Compound  Space group  System  Theory  Remark  Result  measured
ScSbS3  R3c  -  r2SCAN+rVV10  -  density 3.68 g/cm³; energy above competing phases 68 meV/atom; cohesive energy 4.45 eV/atom  -
hexagonal KSrBe2(BO3)2F  P6_3/m  (0001) facet  r2SCAN  -  surface energy 0.38 J/m2  -
monoclinic Al3V2O8  P2_1  -  HSE06  -  volume 9.1 Å³/atom  -
orthorhombic AuRuF7  P2_12_12_1  -  r2SCAN+rVV10  -  largest atomic moment 1.52 μB; magnetisation 0.00 T; lead of parallel spins over the best other order -30 meV per magnetic atom  -
monoclinic PtO(SeO4)  C2/c  -  r2SCAN+rVV10  -  volume 11.1 Å³/atom  -
MgNb2N4  R-3m  -  r2SCAN  -  density 6.04 g/cm³; energy above competing phases 219 meV/atom; cohesive energy 5.79 eV/atom; states at Fermi level 0.14 per eV per atom  -
tetragonal Ga2HfO3  I4/mmm  -  r2SCAN  -  formation energy -2.19 eV/atom  -
Li3Sb  Fm-3m  compare: structure  LDA  -  volume in LDA 16.23 Å³ per atom; formation energy in LDA -0.704 eV per atom  volume = 17.64 Å³/atom (diffraction)
TcOsB4  P-6m2  -  PBEsol+DMFT at 600 K with a fixed double counting, paramagnetic  -  paramagnet's gap by DMFT 0.0 eV; mass enhancement by DMFT 1.00; electronic heat capacity coefficient γ by DMFT, per formula unit 2.6 mJ/(mol K²); largest instantaneous local moment along one axis by DMFT 1.67 μB; paramagnet's largest lasting local moment along one axis by DMFT 0.00 μB  -
trigonal Nb2W6Mn  P-3m1  (10-11) facet  r2SCAN  -  surface energy 3.34 J/m2  -
triclinic Na9Li4Fe3Zr3Ti5O27  P1  -  r2SCAN  the magnetic order is undecided  largest atomic moment 3.73 μB; magnetisation 0.10 T; lead of parallel spins over the best other order -131 meV per magnetic atom  -
WIr3Si4  C2/m  -  r2SCAN  -  density 12.78 g/cm³; energy above competing phases 39 meV/atom  -
MnScN2  Pmc21  -  r2SCAN  -  density 5.07 g/cm³; energy above competing phases 17 meV/atom; cohesive energy 5.58 eV/atom; states at Fermi level 0.04 per eV per atom  -
orthorhombic CaTcO3  Pnma  -  r2SCAN  -  largest atomic moment 1.53 μB; magnetisation 0.00 T; lead of parallel spins over the best other order -241.1 meV per magnetic atom  -
orthorhombic Ca3TiN3  Cmcm  -  r2SCAN  -  largest atomic moment 0.28 μB; magnetisation 0.00 T; lead of parallel spins over the best other order -76 meV per magnetic atom  -
triclinic MgAg4Bi2  P-1  -  r2SCAN+rVV10  -  formation energy -0.04 eV/atom  -